First-principles data

| compound | symmetry | system | theory | remark | top zone-centre optical mode [cm⁻¹] | measured |
|---|---|---|---|---|---|---|
| CaAlF$_6$ | Fm$\bar{3}$m, cubic | uniaxially strained by +0.75% along [111] | vdW-DF-cx | without LO-TO splitting | 586 | - |
| wolframite-type InVO$_4$ | P2/c, monoclinic | (001) plane strained biaxially by -1.5% | r²SCAN | without LO-TO splitting | 846 | unstrained InVO4 (Cmcm): highest zone-centre phonon = 918 cm⁻¹ (Raman) |
| ordered Sn$_{2.5}$Ge$_{0.5}$C$_2$ | I$\bar{4}$m2, tetragonal | - | r²SCAN | without LO-TO splitting | 595 | - |
| NaBTiO$_4$ | I$\bar{4}$, tetragonal | - | HSE06 | without LO-TO splitting | 1000 | - |
| Ga$_2$AlP$_2$Bi | Imm2, orthorhombic | - | MACE-MPA-0 (machine-learned potential) | without LO-TO splitting | 396 | - |
| GeP | R3m | - | rVV10 | without LO-TO splitting | 355 | GeP (C2/m): highest zone-centre phonon = 375 cm⁻¹ (single crystal, polarised Raman) |
| AuIn | Pm-3m | - | PBEsol | without LO-TO splitting | 86 | - |
| Sc2Si2Se7 | C2/m | - | PBEsol | without LO-TO splitting | 418 | - |
| Ti3MoN2 | Imma | on the lattice of HfTi3N2 | MACE-MPA-0 (machine-learned potential) | without LO-TO splitting | 516 | - |
| foordite (SnNb$_2$O$_6$) | - | - | PET-OMAD-S (machine-learned potential) | without LO-TO splitting | 858 | - |
| Sb2Se2Te | R3m | - | LDA | without LO-TO splitting | 190 | - |
| pyrite-type SiO$_2$ | - | - | PBEsol | without LO-TO splitting | 806 | SiO2 (P42/mnm): highest zone-centre phonon = 966.2 cm⁻¹ (Raman) |
| GeAs2Te4 | R-3m | +2.4% biaxial strain in the (0001) plane, other dimensions held | r2SCAN+rVV10 | without LO-TO splitting | 189 | - |
| ZrPt$_2$Zn | P4/mmm, tetragonal | - | r²SCAN | without LO-TO splitting | 209 | - |
| YTiIrZn | F$\bar{4}$3m, cubic | - | MACE-MPA-0 (machine-learned potential) | without LO-TO splitting | 192 | - |
| Ba$_2$TaO$_4$ | I4/mmm, tetragonal | at a pressure of 2 GPa | PBEsol | without LO-TO splitting | 576 | - |
| Mg$_2$NiN$_2$ | C2/m, monoclinic | - | PET-MAD-S 1.6 (machine-learned potential) | without LO-TO splitting | 703 | - |
| Pb$_3$GeS$_3$Se | Pmmm, orthorhombic | - | r²SCAN | without LO-TO splitting | 204 | - |
| Ti2RuZn | P4/mmm | -1% uniaxial strain along [001] | PBEsol | without LO-TO splitting | 311 | - |
| chalcopyrite BeSiN2 | I-42d | at 5 GPa | PBEsol | without LO-TO splitting | 899 | - |
| NiSi2 | Fm-3m | +0.75% biaxial strain in the (110) plane | GFN1-xTB (tight binding) | without LO-TO splitting | 196 | - |
| Zr2TiSi6 | C222 | - | PET-OMat-S (machine-learned potential) | without LO-TO splitting | 354 | - |
| Rb$_2$Na$_2$MgZn$_3$As$_4$ | Fmm2, orthorhombic | at a pressure of 1.5 GPa | r²SCAN | without LO-TO splitting | 313 | - |
| AuSnSb2 | Cmmm | - | r²SCAN | without LO-TO splitting | 130 | - |
| B2 KH | - | (001) plane strained biaxially by +1.2% | optPBE-vdW | without LO-TO splitting | 387 | - |
| Pd$_5$Pb$_7$ | I4mm, tetragonal | - | SevenNet-l3i5 (machine-learned potential) | without LO-TO splitting | 160 | - |
| IrBiSe | P2$_1$3, cubic | - | PBEsol | without LO-TO splitting | 216 | - |
| Mn$_2$PtGe | P4/mmm, tetragonal | uniaxially strained by -3.6% along [100] | r²SCAN | doubtful; without LO-TO splitting | 258 | - |
| Cu2CdSnSe3Te | Cm | -1% biaxial strain in the (010) plane | BEEF-vdW | without LO-TO splitting | 205 | - |
| Zr$_2$S | P6$_3$/mmc, hexagonal | - | r²SCAN | without LO-TO splitting | 318 | - |
| half-Heusler ScPtBi | - | - | r²SCAN | without LO-TO splitting | 202 | - |
| L12 Pd$_3$Sn | - | - | rev-vdW-DF2 | without LO-TO splitting | 193 | - |